Calculated properties

SrPO3F in P21/c, (001) surface, 3.4 Å film; HSE06; mean nearest-neighbor separation: 1.671 Å; film thickness (nucleus to nucleus): 2.328 Å; shortest nearest-neighbor distance: 1.493 Å
strontium magnesium copper arsenide Sr₂MgCu₃As₄ in No. 115, neutral V_Cu (5-fold site), supercell size: 40 atoms; HSE06; DOS near E_F (about ±0.4 eV): 0.158 states/eV per atom
Sc5Si3 in P63/mcm; r2SCAN; a-axis lattice constant: 7.896 Å; unit-cell parameter c: 5.841 Å; vs expt.: a = 7.861, c = 5.812 Å (cell quoted from ICSD entry 23932)
intermetallic HfIr₂Zn in No. 225; r2SCAN+SOC (remark: doubtful); DOS near E_F (about ±0.4 eV): 0.156 states/eV per atom